Simulation summary

formula & symmetry & functional & result & measured \\
\hline
SrTaO$_{2}$N & Ima2 & HSE & energy of formation -2.5 eV/atom & - \\
VSeI & P$\bar{3}$m1 & r2SCAN+rVV10 & energy of formation -0.8 eV/atom & - \\
Li2(OH)I & Pnma & HSE & calculated band gap 5.5 eV & - \\
CuMn2F6 & C2/m & r²SCAN & lead of parallel spins over the best other order 10 meV per magnetic atom & - \\
MgBeH$_{4}$ & I$\bar{4}$ & r2SCANh & calculated least direct gap 6.92 eV; density 0.94 g/cm³ & - \\
Co$_{8}$Ni$_{3}$Cu$_{3}$ & R$\bar{3}$m & r²SCAN & energy of formation 0.0 eV/atom & - \\
Mo5RuH5 & P3m1 & r²SCAN & density 9.65 g/cm³; cohesive energy 4.18 eV/atom; states at Fermi level 0.48 per eV per atom & - \\
rhombohedral CrCl$_{3}$ & R$\bar{3}$ & PBEsol+DMFT at 600 K & magnetic ions' share of the states at the poorer edge of the gap by DMFT, taken as 0 if there is no gap or a wide band sets it 66 %; mean lasting moment of the Cr atoms by DMFT 3.0 μB & - \\
TlMn3AlO8 & Cm & r2SCAN+rVV10 & energy of formation -2.2 eV/atom & - \\
TlS & Pnma & r²SCAN & volume 30 Å³/atom & TlS (I4/mcm): volume = 25.76 Å³/atom (diffraction) \\
rock-salt MgO & - & diffusion Monte Carlo on cohesion (with LDA's fixed nodes) & cohesive energy by diffusion Monte Carlo 5.13 eV per atom & cohesive energy = 5.17 eV per atom (cubic, atomization enthalpy at 298 K, thermochemical cycle) \\
γ-FeO(OH) & Cmc2$_{1}$ & r2SCAN+U & net moment 0.0 μB/atom & - \\
GdMn$_{3}$V$_{4}$O$_{12}$ & Im$\bar{3}$ & r2SCAN+U & volume 10 Å³/atom & - \\
CaAl$_{2}$Sb$_{2}$O$_{7}$ & R32 & r²SCAN & density 4.10 g/cm³; energy above competing phases 52 meV/atom; cohesive energy 5.35 eV/atom & - \\
CsLa$_{2}$CuSe$_{6}$ & C2/m & HSE & calculated band gap 1.5 eV & - \\
Pd$_{2}$IBrCl$_{2}$ & Pc & HSE & calculated least direct gap 1.75 eV & - \\
LiSnF$_{3}$ & Cmc2$_{1}$ & HSE06+D3 & calculated least direct gap 4.95 eV; density 4.61 g/cm³; energy above competing phases 33 meV/atom & - \\
LiHg2TiF6 & P-1 & r2SCAN+U & energy of formation -2.7 eV/atom & - \\
BaCa2Zr2O7 & Cmc21 & r²SCAN & calculated least direct gap 4.08 eV & - \\
LiMnNiGe & F$\bar{4}$3m & r²SCAN & largest atomic moment 3.74 μB; magnetisation 0.95 T; size of the spin polarisation at Fermi level 98 %; lead of parallel spins over the best other order 197.1 meV per magnetic atom & - \\
Sc3IrC4 & C2/m & GGA-PBE & volume 12 Å³/atom & volume = 11.57 Å³/atom (diffraction) \\
RbVWCl6 & Cm & r2SCAN+U+rVV10 & largest atomic moment 2.41 μB; magnetisation 0.00 T; lead of parallel spins over the best other order -186 meV per magnetic atom & - \\
hexagonal WC & P$\bar{6}$m2 & GGA-PBE & energy of formation -0.1 eV/atom & formation enthalpy = -41 kJ/mol (hexagonal) \\
Rb7Br9 & Pccm & HSE & calculated band gap 3.3 eV & - \\
LiSr$_{2}$Pt & Fm$\bar{3}$m & GGA-PBE & net moment 0.0 μB/atom & - \\
Co$_{2}$Si & Pnma & GGA-PBE & volume 11 Å³/atom & volume = 10.89 Å³/atom (diffraction) \\
KRe3O2N4 & Amm2 & r2SCAN+rVV10 & volume 14 Å³/atom & - \\
MnV$_{2}$F$_{6}$ & P4$_{2}$/mnm & GGA-PBE & volume 13 Å³/atom & - \\
LiCo2O4 & Fd-3m & r²SCAN & net moment 0.1 μB/atom & - \\
Fe$_2$USiC & Cmcm & r²SCAN & density 9.50 g/cm³; energy above competing phases -16 meV/atom; cohesive energy 5.72 eV/atom; states at Fermi level 0.66 per eV per atom & - \\
Th2Co15Cu2 & R-3m & GGA-PBE & volume 13 Å³/atom & - \\
YRh(BO$_{3}$)$_{2}$ & R$\bar{3}$ & HSE & calculated least direct gap 4.04 eV & - \\